DFT results

Q: What does SevenNet-0 (machine-learned potential) give for AgOTeY (space group R3m, #160) (remark: without LO-TO splitting)?
A: The top zone-centre optical mode is 217 cm-1.

Task: estimate the r²SCAN result for HfO6SnSr2 (space group Fm-3m, #225) (keeping the Sr2HfGeO6 lattice) (remark: without LO-TO splitting).
Answer: top zone-centre optical mode 996 cm-1

Task: estimate the PBE+D3(BJ) result for SnBi2Sb2Te7 (space group P-3m1) (at 1 GPa) (remark: without LO-TO splitting).
Answer: top zone-centre optical mode 167 cm-1

Task: estimate the PET-OMat-S (machine-learned potential) result for BiO10Sb2Ta (space group Amm2, #38) (remark: without LO-TO splitting).
Answer: top zone-centre optical mode 898 cm-1

Q: What does GGA-PBE give for cadmium indate (space group Fd-3m, #227) (keeping the ZnIn2O4 lattice) (remark: without LO-TO splitting)?
A: The top zone-centre optical mode is 638 cm-1.

Task: estimate the PBEsol+D3(BJ) result for Al2NP (space group P3m1) (-2% biaxial strain in the (0001) plane) (remark: without LO-TO splitting).
Answer: top zone-centre optical mode 658 cm-1

Q: What does rev-vdW-DF2 give for InScAsCl (space group R3m) (at 8 GPa) (remark: without LO-TO splitting)?
A: The top zone-centre optical mode is 407 cm-1.

Q: What does PET-OMat-S (machine-learned potential) give for Al2FeLa3O9 (space group P4/mmm, #123) (remark: without LO-TO splitting)?
A: The top zone-centre optical mode is 714 cm-1.

Q: What does PET-OMat-S (machine-learned potential) give for sodium phosphide (space group Fm-3m, #225) (keeping the Na3As lattice) (remark: without LO-TO splitting)?
A: The top zone-centre optical mode is 174 cm-1.

Q: What does PET-OMat-S (machine-learned potential) give for N2Nb3Ti (space group Imm2, #44) (remark: without LO-TO splitting)?
A: The top zone-centre optical mode is 602 cm-1.

Q: What does GGA-PBEsol give for ZrCo2 (space group Fd-3m) (remark: without LO-TO splitting)?
A: The top zone-centre optical mode is 311 cm-1.

Task: estimate the PET-OMat-S (machine-learned potential) result for ordered K0.75Na0.25Hg2 (space group P3m1, #156) (remark: without LO-TO splitting).
Answer: top zone-centre optical mode 117 cm-1

Q: What does r²SCAN give for hcp yttrium (space group P63/mmc, #194) (remark: without LO-TO splitting)?
A: The top zone-centre optical mode is 159 cm-1.

Q: What does GGA-PBE give for antifluorite lithium telluride (-4.5% uniaxial strain parallel to [001]) (remark: without LO-TO splitting)?
A: The top zone-centre optical mode is 323 cm-1.

Task: estimate the LDA result for 2H-silicon carbide ((0001)-plane biaxial strain: -0.75%) (remark: without LO-TO splitting).
Answer: top zone-centre optical mode 859 cm-1
In the lab, unstrained SiC (3-layer polytype, F-43m) shows a highest zone-centre phonon of 795 cm⁻¹ (Raman).

Q: What does rigid-ion Morse (force field) give for Ruddlesden-Popper Ba2SnO4 (space group I4/mmm) (-3.6% biaxial strain in the (001) plane, other dimensions held) (remark: without LO-TO splitting)?
A: The top zone-centre optical mode is 826 cm-1.

Task: estimate the Tersoff (force field) result for Ge3Si (space group P3m1) (-1.2% biaxial strain in the (0001) plane) (remark: without LO-TO splitting).
Answer: top zone-centre optical mode 444 cm-1

Task: estimate the GGA-PBEsol result for ScInN2 (space group P4/mmm) (+3.6% uniaxial strain along [110]) (remark: without LO-TO splitting).
Answer: top zone-centre optical mode 522 cm-1

Task: estimate the PET-OMAD-S (machine-learned potential) result for ordered Sn0.2Si0.8C (space group P3m1, #156) (remark: without LO-TO splitting).
Answer: top zone-centre optical mode 902 cm-1

Q: What does PET-MAD-S 1.6 (machine-learned potential) give for ordered Sn0.5Ge0.5O2 (space group P21/c, #14) ((001)-plane biaxial strain: +0.8%) (remark: without LO-TO splitting)?
A: The top zone-centre optical mode is 716 cm-1.

Task: estimate the non-SCC DFTB+LJ (tight binding) result for a 2D slab of molybdenum disulfide (uniaxial strain εyy = +0.5%, y in-plane and ⊥ shortest lattice vector) (remark: without LO-TO splitting).
Answer: top zone-centre optical mode 726 cm-1

Task: estimate the GGA-PBEsol result for hafnium carbide (space group P63mc, #186) (remark: without LO-TO splitting).
Answer: top zone-centre optical mode 665 cm-1

Q: What does LDA give for CsBa2PI2 (space group P-6m2) (on the lattice of CsBa2PBr2) (remark: without LO-TO splitting)?
A: The top zone-centre optical mode is 240 cm-1.

Q: What does PET-OMat-S (machine-learned potential) give for Co2FeNi (space group P4mm, #99) (remark: without LO-TO splitting)?
A: The top zone-centre optical mode is 275 cm-1.